L12 Au₃Li / DFT (PBEsol) / bulk modulus B0: 128 GPa
Co (space group Fm-3m) / DFT (PBEsol) / a-axis length: 3.463 Å / ρ_calc: 9.428 g/cm³ / mean nearest-neighbour (NN) spacing: 2.449 Å / minimum first-shell distance around Co: 2.449 Å / longest center-to-vertex distance in the Co coordination polyhedron: 2.449 Å; vs measured: a = 3.544 Å (γ (β), face-centered cubic), density = 8.8 g/cm³ (fcc, 298 K)
WMo3Se2Te6 (space group P3m1) / HSEsol / computed energy band gap: 1.03 eV
L11 CoPt / DFT (PBE) / near-Fermi-level density of states (DOS, window half-width ≈ 0.2 eV): 1.086 states/eV per atom / Fermi velocity averaged over the Fermi surface: 3.856 10⁵ m/s / spin polarization near EF: -65.89 % / largest local spin magnetic moment μ_spin: 1.895 μ_B / relative energy E_rel vs. the CsCl-type polymorph: -123.3 meV per atom; vs measured: CoPt (P4/mmm): ordered moment = 1.7 μB (powder, for Co, neutron diffraction)